Within r2SCAN meta-GGA, Mg3O4Zn (P-6m2, #187) (-0.75% equibiaxial strain in (0001)) is found to have a lattice constant a of 3.450 Å, a c-axis lattice parameter of 8.489 Å, a mass density of 3.838 g cm⁻³, a ⟨dNN⟩ of 1.992 Å, a smallest first-neighbour distance of magnesium of 1.992 Å and a longest Mg–neighbour distance in the first coordination sphere of 2.127 Å.

Within r2SCAN meta-GGA, Ag2B2SeTe3 (C2, #5) (-1.5% equibiaxial strain in (001)) is found to have a lattice constant a of 11.22 Å, a unit cell dimension b of 6.060 Å, a c-axis lattice parameter of 6.004 Å, a mass density of 6.453 g cm⁻³, a ⟨dNN⟩ of 2.312 Å and a smallest first-neighbour distance of boron of 2.069 Å.

rock-salt GaTe (Fm-3m, #225) (under uniaxial strain of -2% in the [111] direction) was studied in r2SCAN meta-GGA, where its lattice constant a equals 5.847 Å, its mass density equals 6.561 g cm⁻³, its ⟨dNN⟩ equals 2.923 Å, its smallest first-neighbour distance of gallium equals 2.923 Å, its longest Ga–neighbour distance in the first coordination sphere equals 2.923 Å and its mean transverse normal strain equals 0.633 %. Experiment gives unstrained GaTe (monoclinic, C2/m) a density of 5.44 g/cm³.

Within r2SCAN meta-GGA, BaSb2O6 (P4/mmm) is found to have a lattice constant a of 3.948 Å, a c-axis lattice parameter of 8.075 Å, a mass density of 6.293 g cm⁻³, a ⟨dNN⟩ of 2.058 Å, a smallest first-neighbour distance of antimony of 1.890 Å and a longest Sb–neighbour distance in the first coordination sphere of 2.148 Å.

Within r2SCAN meta-GGA, Rh3Sb (P63/mmc, #194) is found to have a lattice constant a of 5.610 Å, a c-axis lattice parameter of 4.446 Å, a mass density of 11.80 g cm⁻³ and a ⟨dNN⟩ of 2.742 Å.

Within r2SCAN meta-GGA, NbPd4Ta (Pmmm, #47) is found to have a lattice constant a of 2.858 Å, a unit cell dimension b of 3.877 Å, a c-axis lattice parameter of 8.426 Å, a mass density of 12.44 g cm⁻³ and a ⟨dNN⟩ of 2.784 Å.

Al3GaN3P (Amm2, #38) was studied in r2SCAN meta-GGA, where its lattice constant a equals 3.294 Å, its unit cell dimension b equals 6.698 Å, its c-axis lattice parameter equals 9.234 Å, its mass density equals 3.645 g cm⁻³, its ⟨dNN⟩ equals 1.983 Å and its smallest first-neighbour distance of phosphorus equals 2.174 Å.

AsGaIn3Sb3 (Pm, #6) was studied in r2SCAN meta-GGA, where its lattice constant a equals 7.759 Å, its unit cell dimension b equals 4.488 Å, its c-axis lattice parameter equals 7.783 Å, its mass density equals 5.554 g cm⁻³, its ⟨dNN⟩ equals 2.674 Å and its β angle of the conventional unit cell equals 109.5 deg.

Within r2SCAN meta-GGA, AlAs4BIn2 (Amm2, #38) is found to have a lattice constant a of 3.990 Å, a unit cell dimension b of 7.975 Å, a c-axis lattice parameter of 11.57 Å, a mass density of 5.117 g cm⁻³, a ⟨dNN⟩ of 2.332 Å and a smallest first-neighbour distance of boron of 2.149 Å.

Cd2GaNaO4 (I-42m, #121) was studied in HSE06 hybrid DFT, where its lattice constant a equals 5.146 Å, its c-axis lattice parameter equals 8.869 Å, its mass density equals 5.396 g cm⁻³, its ⟨dNN⟩ equals 1.999 Å and its Cd–neighbour distance averaged over the 4 closest atoms equals 2.189 Å.

Within r2SCAN meta-GGA, Ta2NbAsP2 (Amm2) (-2% uniaxial strain along [001]) is found to have a lattice constant a of 3.374 Å, a unit cell dimension b of 10.13 Å, a c-axis lattice parameter of 5.697 Å, a mass density of 10.09 g cm⁻³, a ⟨dNN⟩ of 2.543 Å and a smallest first-neighbour distance of phosphorus of 2.527 Å.

Within r2SCAN meta-GGA, Hg5SSeTe3 (R3m, #160) (under uniaxial strain of +2% in the [0001] direction) is found to have a lattice constant a of 4.480 Å, a c-axis lattice parameter of 56.29 Å, a mass density of 7.622 g cm⁻³, a ⟨dNN⟩ of 2.718 Å, a smallest first-neighbour distance of sulfur of 2.562 Å and a longest S–neighbour distance in the first coordination sphere of 2.689 Å.

AlCu5 (P-62m, #189) was studied in r2SCAN meta-GGA, where its lattice constant a equals 4.432 Å, its c-axis lattice parameter equals 4.177 Å, its mass density equals 8.055 g cm⁻³ and its ⟨dNN⟩ equals 2.554 Å.

Within r2SCAN meta-GGA, CsO3RbSn2 (R-3m, #166) is found to have a lattice constant a of 6.139 Å, a c-axis lattice parameter of 16.15 Å, a mass density of 4.762 g cm⁻³, a ⟨dNN⟩ of 2.364 Å, a smallest first-neighbour distance of cesium of 3.222 Å and a longest Cs–neighbour distance in the first coordination sphere of 3.222 Å.

Within HSE06 hybrid DFT, Cu2MgSe4Si (I-42m, #121) is found to have a lattice constant a of 5.699 Å, a c-axis lattice parameter of 10.96 Å, a mass density of 4.623 g cm⁻³, a ⟨dNN⟩ of 2.367 Å and a Cu–neighbour distance averaged over the 4 closest atoms of 2.436 Å. In experiments on Cu2MgSe4Si (phase not stated), the density is 4.676 g/cm³ (single crystal, orthorhombic, calculated from X-ray cell).

Within r2SCAN meta-GGA, C4CaY (Cmmm, #65) (under uniaxial strain of +3% in the [001] direction) is found to have a lattice constant a of 5.253 Å, a unit cell dimension b of 6.252 Å, a c-axis lattice parameter of 5.439 Å, a mass density of 3.292 g cm⁻³, a ⟨dNN⟩ of 1.678 Å and a smallest first-neighbour distance of yttrium of 2.485 Å.

ClGaSe (P21/m, #11) was studied in r2SCAN+D3(BJ), where its lattice constant a equals 5.492 Å, its unit cell dimension b equals 3.796 Å, its c-axis lattice parameter equals 7.500 Å, its mass density equals 3.911 g cm⁻³, its ⟨dNN⟩ equals 2.235 Å and its β angle of the conventional unit cell equals 90.75 deg. As measured, ClGaSe (phase not stated) has a density of 3.54 g/cm³.

Within r2SCAN+D3(BJ), Hf2SSe2Te (P3m1, #156) is found to have a lattice constant a of 3.768 Å, a c-axis lattice parameter of 12.59 Å, a mass density of 7.234 g cm⁻³ and a ⟨dNN⟩ of 2.660 Å.

Within DFT (PBEsol), CdSeSn (P3m1, #156) is found to have a lattice constant a of 3.965 Å, a c-axis lattice parameter of 5.481 Å, a mass density of 6.899 g cm⁻³, a ⟨dNN⟩ of 2.861 Å and a Cd–neighbour distance averaged over the 6 closest atoms of 2.937 Å.

Within r2SCAN meta-GGA, Rb3K3Hg3Te2Se (Imm2) (at 3 GPa) is found to have a lattice constant a of 5.625 Å, a unit cell dimension b of 16.93 Å, a c-axis lattice parameter of 8.024 Å, a mass density of 5.692 g cm⁻³, a ⟨dNN⟩ of 3.374 Å and a smallest first-neighbour distance of rubidium of 3.309 Å.

orthorhombic NiSi (Pnma, #62) (+1.5% equibiaxial strain in (001)) was studied in r2SCAN meta-GGA, where its lattice constant a equals 5.198 Å, its unit cell dimension b equals 3.393 Å, its c-axis lattice parameter equals 5.477 Å, its mass density equals 5.966 g cm⁻³, its ⟨dNN⟩ equals 2.274 Å and its smallest first-neighbour distance of silicon equals 2.274 Å. In experiments on NiSi (Pnma), a = 5.18, b = 3.34, c = 5.62 Å (diffraction, on the paper's own axes). In experiments on unstrained NiSi (B31 (MnP type), Pnma), the density is 5.86 g/cm³.

Within HSE06 hybrid DFT, As4Ga4InP (R3m, #160) (P = 2 GPa) is found to have a lattice constant a of 4.008 Å, a c-axis lattice parameter of 49.32 Å, a mass density of 5.261 g cm⁻³, a ⟨dNN⟩ of 2.429 Å, a smallest first-neighbour distance of indium of 2.539 Å and a longest In–neighbour distance in the first coordination sphere of 2.608 Å.

Within r2SCAN meta-GGA, Al2GaN3 (P3m1, #156) (under uniaxial strain of -2% in the [0001] direction) is found to have a lattice constant a of 3.131 Å, a c-axis lattice parameter of 7.494 Å, a mass density of 4.324 g cm⁻³, a ⟨dNN⟩ of 1.882 Å, a smallest first-neighbour distance of gallium of 1.924 Å and a longest Ga–neighbour distance in the first coordination sphere of 1.939 Å.

CdZn3S3Te (P3m1) (at 1 GPa) was studied in HSE06 hybrid DFT, where its lattice constant a equals 4.022 Å, its c-axis lattice parameter equals 13.22 Å, its mass density equals 4.774 g cm⁻³, its ⟨dNN⟩ equals 2.404 Å, its smallest first-neighbour distance of sulfur equals 2.319 Å and its longest S–neighbour distance in the first coordination sphere equals 2.534 Å.

CSiW2 (Pmm2, #25) was studied in r2SCAN meta-GGA, where its lattice constant a equals 2.836 Å, its unit cell dimension b equals 3.006 Å, its c-axis lattice parameter equals 6.137 Å, its mass density equals 12.94 g cm⁻³ and its ⟨dNN⟩ equals 2.282 Å.

Within r2SCAN meta-GGA, Ge2SiSn (Pmm2, #25) (under uniaxial strain of -2.4% in the [100] direction) is found to have a lattice constant a of 4.016 Å, a unit cell dimension b of 4.144 Å, a c-axis lattice parameter of 5.910 Å, a mass density of 4.931 g cm⁻³, a ⟨dNN⟩ of 2.479 Å and a smallest first-neighbour distance of silicon of 2.426 Å.

Within HSE06 hybrid DFT, AlAs2In3P2 (P3m1, #156) is found to have a lattice constant a of 4.157 Å, a c-axis lattice parameter of 13.71 Å, a mass density of 4.722 g cm⁻³, a ⟨dNN⟩ of 2.532 Å, a smallest first-neighbour distance of phosphorus of 2.491 Å and a longest P–neighbour distance in the first coordination sphere of 2.573 Å.

BaO7Te2Zn (Ama2, #40) (P = 5 GPa) was studied in r2SCAN meta-GGA, where its lattice constant a equals 5.523 Å, its unit cell dimension b equals 14.82 Å, its c-axis lattice parameter equals 7.242 Å, its mass density equals 6.386 g cm⁻³, its ⟨dNN⟩ equals 1.977 Å and its smallest first-neighbour distance of barium equals 2.736 Å. In experiments on BaO7Te2Zn (Ama2), a = 5.55, b = 15.316, c = 7.31 Å (296 K, diffraction, on the paper's own axes).

IrSbP (P21/c) (+3% biaxial strain in the (001) plane) was studied in r2SCAN meta-GGA, where its lattice constant a equals 6.432 Å, its unit cell dimension b equals 6.378 Å, its c-axis lattice parameter equals 6.223 Å, its mass density equals 9.779 g cm⁻³, its ⟨dNN⟩ equals 2.450 Å and its smallest first-neighbour distance of phosphorus equals 2.369 Å.

CNS2Y4 (P2/m, #10) was studied in r2SCAN meta-GGA, where its lattice constant a equals 6.354 Å, its unit cell dimension b equals 3.672 Å, its c-axis lattice parameter equals 6.629 Å, its mass density equals 5.051 g cm⁻³, its ⟨dNN⟩ equals 2.568 Å and its β angle of the conventional unit cell equals 108.7 deg.

Within r2SCAN+D3(BJ), HfS4Se6Ti4 (P3m1, #156) is found to have a lattice constant a of 3.531 Å, a c-axis lattice parameter of 29.69 Å, a mass density of 5.036 g cm⁻³, a ⟨dNN⟩ of 2.511 Å, a smallest first-neighbour distance of selenium of 2.545 Å and a longest Se–neighbour distance in the first coordination sphere of 2.624 Å.

BLaRh3 (Pm-3m, #221) was studied in r2SCAN meta-GGA, where its lattice constant a equals 4.258 Å, its mass density equals 9.861 g cm⁻³ and its ⟨dNN⟩ equals 2.305 Å. Experiment gives it a = 4.242 Å (diffraction).